DFT results

crystal & symmetry & case & method & remark & result & measured \\
\hline
pyrochlore Gd$_{2}$Sn$_{2}$O$_{7}$ & - & oxygen-site silicon (Si$_{O}$) (next to 4 Gd), 1 of 28 replaced & DSH & doubtful & calculated maximum gap around the Fermi energy 1.839 eV & undoped Gd2Sn2O7 (Fd-3m): band gap 4.9 eV (experimental value quoted from Pei et al.) \\
ordered CsCl$_{0.75}$Br$_{0.25}$ & I4/mmm, no. 139 & neutral chlorine vacancy (V$_{Cl}$) (site 1 of 2), calculated in a cell of 32 atoms & DFT-PBEsol & - & calculated maximum gap around the Fermi energy 3.824 eV; calculated electronic gap between occupied and empty levels 0.130 eV & - \\
Ga-III & - & - & DFT-PBEsol & - & calculated energy gap 0.00 eV & Ga (Cmce): band gap 0 eV (a metal, no gap) \\
scheelite-type LiBiF$_{4}$ & - & fluorine-site sulfur (S$_{F}$), 1 of 16 replaced & DD-r2SCANH & doubtful & calculated maximum gap around the Fermi energy 4.134 eV & - \\
K$_{3}$CrO$_{8}$ & I-42m, no. 121 & neutral oxygen self-interstitial (O$_{i}$), relative to the pure elements, supercell of 24 atoms & DFT-PBEsol & - & formation energy 1.01 eV & - \\
MgGe$_{2}$O$_{5}$ & C2/c, no. 15 & - & DFT-HSE06 & - & formation energy per atom -2.04 eV atom⁻¹ & - \\
delafossite PtCoO$_{2}$ & - & platinum-site tellurium (Te$_{Pt}$), 1 of 7 replaced & DFT-r2SCAN & - & lattice constant a 2.843 Å; unit-cell edge length c 18.03 Å; average distance from the dopant site to its 2 nearest neighbors 2.108 Å; ΔV$_{atom}$/V$_{atom}$ 2.454 % & - \\
Nb$_{3}$Br$_{8}$ & - & niobium-site hafnium (Hf$_{Nb}$) in a sheet, 1 of 9 replaced & r2SCAN+SOC & doubtful: the average over energy may be far from the value at the Fermi level itself, and can even change the other way & electronic density of states near the Fermi level (within about 0.4 eV) 0.222 states/eV per atom & - \\
HfSnS$_{3}$Se & Imm2, no. 44 & - & DFT-HSE06 & - & calculated energy gap 0.92 eV & - \\
Zr$_{3}$Ti$_{2}$Ag & P4/mmm, no. 123 & (110) facet, d$_{slab}$ = 6.5 Å & PET-OMat-S (machine-learned potential) & - & E$_{surf}$ 1.41 J/m^2 & - \\
Au$_{3}$Cu & P6$_{3}$/mmc, no. 194 & (10-11) facet, d$_{slab}$ = 10.1 Å & WC & - & workfunction 4.70 eV & - \\
Ca$_{2}$CdO$_{3}$ & Immm, no. 71 & (001) facet, d$_{slab}$ = 15.0 Å & DFT-PBEsol & - & ionization potential 3.46 eV & - \\